Formula & Symmetry & Case & Method & Remark & Result & experimental value \\
\hline
NbW$_{3}$S$_{8}$ & P$\bar{6}$m2, hexagonal & - & rev-vdW-DF2 & - & lattice constant a 3.208 Å; c-axis length 24.61 Å; ρ 6.820 g cm⁻³; average nearest-neighbour interatomic distance 2.431 Å & - \\
CdSnO$_{2}$ & P4/nmm, tetragonal & - & PBE+D3(BJ) & - & lattice constant a 4.053 Å; c-axis length 7.904 Å; ρ 6.729 g cm⁻³; average nearest-neighbour interatomic distance 2.241 Å & - \\
TiPt2SeTe5 & P3m1 & - & HSE06 & - & largest local spin magnetic moment μ$_{spin}$ 0.483 Bohr magnetons & - \\
ScSbSe$_{2}$Te & R3m, rhombohedral & - & LDA & - & ΔE$_{f}$ -0.93 eV/atom & - \\
Ta$_{2}$Nb$_{3}$As$_{5}$ & C2/m, monoclinic & - & optB86b-vdW & - & DOS within ~0.2 eV of E$_{F}$ 0.608 states/eV per atom & - \\
W$_{2}$MoO$_{9}$ & P$\bar{3}$m1, trigonal & under biaxial strain of +0.75% in the (0001) plane & PET-MAD-S 1.6 (machine-learned potential) & - & volume 13.7 Å3/atom & - \\
Zr$_{2}$Si$_{4}$C$_{5}$ & R$\bar{3}$m, rhombohedral & - & rev-vdW-DF2 & doubtful: it includes the strain energy of another functional's geometry & ΔE$_{f}$ -0.21 eV/atom & - \\
WMoSe4 & - & sheet, +0.75% uniaxial strain along a shortest lattice vector & GFN1-xTB (tight binding) & - & directional harmonic mean hole mass ⟨1/m$_{h}$*⟩⁻¹ 0.954 m₀; strain energy per atom 0.497 meV per atom; uniaxial membrane stress (negative in compression) 0.655 N/m & - \\
Ti$_{2}$CO$_{2}$ & I$\bar{4}$m2, tetragonal & - & PBE+D3(BJ) & - & volume 12.6 Å3/atom & - \\
Ta5C6 & P63/mcm & - & PET-OMAD-S (machine-learned potential) & - & bulk modulus B 251 GPa & - \\
AlSc$_{2}$Ga$_{3}$N$_{6}$ & P3m1, trigonal & +2% strain along the [0001] axis, no transverse cell relaxation & PBEsol & - & average electron effective mass 0.40 m₀ & - \\
HfMoN2 & P4/mmm & - & revTPSS & - & volume 10.8 Å3/atom & - \\
Li$_{6}$NBr$_{3}$ & I4/m, tetragonal & uniaxial strain ∥ [100]: -4.5% & CHGNet 0.3.0 (machine-learned potential) & - & strain energy per atom 1.531 meV per atom; uniaxial stress (tension positive) -0.590 GPa & - \\
Pd$_{3}$Ni$_{3}$Zn$_{2}$N$_{2}$ & P4mm, tetragonal & - & MACE-MPA-0 (machine-learned potential) & without LO-TO splitting & top zone-centre optical mode 643 cm⁻¹ & - \\
SnSi$_{3}$ & P3m1, trigonal & - & PBE & - & ρ 3.518 g cm⁻³; average nearest-neighbour interatomic distance 2.438 Å; lattice constant a 4.054 Å; c-axis length 6.732 Å; average of the 4 shortest interatomic distances from the Sn site 2.566 Å & - \\
Ge$_{2}$YGaTe$_{5}$ & R3m, rhombohedral & constrained to the Ge$_{2}$BiGaTe$_{5}$ lattice & rev-vdW-DF2 & - & average nearest-neighbour interatomic distance 2.891 Å; average of the 6 shortest interatomic distances from the Y site 3.057 Å & - \\
rhombohedral BTO & - & - & PBEsol & doubtful & directional harmonic mean hole mass ⟨1/m$_{h}$*⟩⁻¹ 1.194 m₀ & - \\
Na2ZnSiO4 & Pc & +1.2% biaxial strain in the (001) plane & PBE & - & average electron effective mass 0.42 m₀ & - \\
CaIn$_{2}$Si$_{2}$ & P4mm, tetragonal & - & PBEsol & - & volume 27.1 Å3/atom & - \\
AgGeAs & P4$_{2}$/mmc, tetragonal & - & LDA & doubtful: it includes the strain energy of another functional's geometry & ΔE$_{f}$ 0.40 eV/atom & - \\
NbWS$_{2}$Te$_{2}$ & P3m1, trigonal & +1% strain along the [1$\bar{1}$00] axis, no transverse cell relaxation & PBE+D3(BJ) & - & average nearest-neighbour interatomic distance 2.548 Å; shortest center-to-vertex distance in the Nb coordination polyhedron 2.443 Å; maximum first-shell bond length around niobium 2.452 Å & - \\
Pb$_{2}$ZrHfO$_{6}$ & P4mm, tetragonal & under biaxial strain of +0.5% in the (001) plane & PBE & - & directional harmonic mean hole mass ⟨1/m$_{h}$*⟩⁻¹ 0.648 m₀; strain energy per atom 0.422 meV per atom; mean in-plane normal stress in the tension-positive convention 1.122 GPa & - \\
w-boron nitride & P6$_{3}$mc, hexagonal & under biaxial strain of +1.5% in the (10$\bar{1}$0) plane & mBJ & - & theoretical smallest valence-to-conduction band gap at the same k-point 9.528 eV & BN (hexagonal (h-BN), P63/mmc): smallest direct gap = 6.4 eV (film, 300 K, photocurrent spectroscopy) \\
Al$_{6}$PAs$_{3}$Sb$_{2}$ & Pmm2, orthorhombic & uniaxial strain ∥ [010]: +1.2% & MACE-MPA-0+D3(BJ) (machine-learned potential) & - & strain energy per atom 0.885 meV per atom; uniaxial stress (tension positive) 0.976 GPa & - \\